{"formula": "PuSe2", "sg": "P4/nmm", "case": "+1% biaxial strain in the (001) plane", "xc": "TASK", "density of states within about 0.2 eV of the Fermi level [states/eV per atom]": 0.907, "spin polarisation near the Fermi level [%]": 85.66, "largest spin moment on one atom [μB]": 5.167}
{"formula": "ScHf2VC4", "sg": "P2/m", "case": "-4.5% biaxial strain in the (010) plane, other dimensions held", "xc": "mBEEF", "density of states within about 0.2 eV of the Fermi level [states/eV per atom]": 0.164}
{"formula": "CoPtO2 delafossite", "case": "-3% uniaxial strain along [1-100], other dimensions held", "xc": "HSE06", "density of states within about 0.2 eV of the Fermi level [states/eV per atom]": 0.064, "energy relative to the unstrained cell [meV/atom]": 10.07, "uniaxial stress, positive in tension [GPa]": -11.57}
{"formula": "Ga4Mn", "sg": "Im-3m, #229", "observed": "ordered moment 0.8 μB (cubic PtHg4 type, for Mn, 1.5 K, neutron powder diffraction)", "xc": "r²SCAN", "remark": "not the ground state", "density of states within about 0.2 eV of the Fermi level [states/eV per atom]": 0.281, "spin polarisation near the Fermi level [%]": 68.29, "largest spin moment on one atom [μB]": 1.149}
{"formula": "Zn4Pd3Mn", "sg": "P4/mmm, #123", "case": "+2% biaxial strain in the (001) plane", "xc": "LDA", "density of states within about 0.2 eV of the Fermi level [states/eV per atom]": 0.405, "spin polarisation near the Fermi level [%]": -22.20, "largest spin moment on one atom [μB]": 3.071}
{"formula": "FeYB", "sg": "P4/nmm, #129", "case": "at 8 GPa", "xc": "rMS-RPBEl", "remark": "doubtful: it relaxed to a cell whose proportions differ from the given one's by over 8%", "density of states within about 0.2 eV of the Fermi level [states/eV per atom]": 0.637, "spin polarisation near the Fermi level [%]": -24.85, "largest spin moment on one atom [μB]": 1.582}
{"formula": "Al3AuPr", "sg": "I4mm, #107", "xc": "HSE06", "density of states within about 0.2 eV of the Fermi level [states/eV per atom]": 0.213, "spin polarisation near the Fermi level [%]": -3.87, "largest spin moment on one atom [μB]": 2.029}
{"formula": "BeHgCuSe3", "sg": "Imm2", "case": "on the lattice of BeHgCuS3", "xc": "HSE06", "density of states within about 0.2 eV of the Fermi level [states/eV per atom]": 0.178}
{"formula": "CoZn2Y2", "sg": "Immm, #71", "case": "at 15 GPa", "xc": "r²SCAN", "density of states within about 0.2 eV of the Fermi level [states/eV per atom]": 0.545}
{"formula": "AlFe2Ti", "sg": "P4/mmm, #123", "xc": "r²SCAN", "density of states within about 0.2 eV of the Fermi level [states/eV per atom]": 0.927, "mean Fermi velocity [10⁵ m/s]": 1.987, "spin polarisation near the Fermi level [%]": -76.39, "largest spin moment on one atom [μB]": 0.551}
{"formula": "NiPt6Ru", "sg": "P4/mmm, #123", "xc": "LDA (VWN)", "density of states within about 0.2 eV of the Fermi level [states/eV per atom]": 1.712, "spin polarisation near the Fermi level [%]": -4.46, "largest spin moment on one atom [μB]": 0.238}
{"formula": "AuRhFe", "sg": "P4/nmm, #129", "xc": "GGA-PBEsol", "density of states within about 0.2 eV of the Fermi level [states/eV per atom]": 1.033, "spin polarisation near the Fermi level [%]": -11.43, "largest spin moment on one atom [μB]": 2.744, "magnetocrystalline anisotropy (positive for an easy axis) [meV/atom]": 0.147, "magnetocrystalline anisotropy per volume (positive for an easy axis) [MJ/m³]": 1.668, "orbital moment of the most magnetic element [μB]": 0.053}
{"formula": "Hf4C3Se", "sg": "Cmmm, #65", "xc": "r²SCAN", "density of states within about 0.2 eV of the Fermi level [states/eV per atom]": 0.232, "shear modulus (Hill average) [GPa]": 138.8, "Young's modulus (Hill average) [GPa]": 341.2, "Poisson's ratio (Hill average)": 0.229, "longitudinal speed of sound in a polycrystal [km/s]": 5.700, "transverse speed of sound in a polycrystal [km/s]": 3.379}
{"formula": "PdYMg", "sg": "P63/mmc, #194", "xc": "MS1", "density of states within about 0.2 eV of the Fermi level [states/eV per atom]": 0.762, "energy relative to the P-62m structure [meV/atom]": 102.2}
{"formula": "Y2SnC", "sg": "P63/mmc", "case": "-3.6% uniaxial strain along [11-20]", "xc": "HSE06", "density of states within about 0.2 eV of the Fermi level [states/eV per atom]": 0.309, "energy relative to the unstrained cell [meV/atom]": 13.86, "uniaxial stress, positive in tension [GPa]": -5.445}
{"formula": "HfNbTi2Si4", "sg": "Pmmm, #47", "xc": "SCAN", "density of states within about 0.2 eV of the Fermi level [states/eV per atom]": 0.507}
{"formula": "Mn2C", "sg": "I4/mcm, #140", "case": "on the lattice of Mn2B", "xc": "GGA-PBEsol", "density of states within about 0.2 eV of the Fermi level [states/eV per atom]": 1.187, "spin polarisation near the Fermi level [%]": 31.47, "largest spin moment on one atom [μB]": 0.493}
{"formula": "In3Zn3Ir4", "sg": "P2/m, #10", "xc": "LDA", "density of states within about 0.2 eV of the Fermi level [states/eV per atom]": 0.428}
{"formula": "ZnAsP", "sg": "R3m, #160", "xc": "r²SCAN", "density of states within about 0.2 eV of the Fermi level [states/eV per atom]": 0.307, "mean Fermi velocity [10⁵ m/s]": 9.873}
{"formula": "Ti4Cr3", "sg": "I4/mmm, #139", "xc": "GGA-PBEsol", "density of states within about 0.2 eV of the Fermi level [states/eV per atom]": 1.586}
{"formula": "Pd2Ge", "sg": "P4/nmm, #129", "case": "+2.4% biaxial strain in the (001) plane, other dimensions held", "xc": "GGA-PBEsol", "density of states within about 0.2 eV of the Fermi level [states/eV per atom]": 0.200, "energy relative to the unstrained cell [meV/atom]": 17.85, "mean in-plane stress, positive in tension [GPa]": 7.501}
{"formula": "alpha-SnO", "case": "-1.2% uniaxial strain along [110]", "xc": "LDA", "density of states within about 0.2 eV of the Fermi level [states/eV per atom]": 0.049, "energy relative to the unstrained cell [meV/atom]": 1.523, "uniaxial stress, positive in tension [GPa]": -2.357}
{"formula": "rutile WO2", "xc": "LDA", "density of states within about 0.2 eV of the Fermi level [states/eV per atom]": 0.277}
{"formula": "AlCu2Au", "sg": "P4/mmm, #123", "xc": "HSE06", "density of states within about 0.2 eV of the Fermi level [states/eV per atom]": 0.236, "mean Fermi velocity [10⁵ m/s]": 13.64}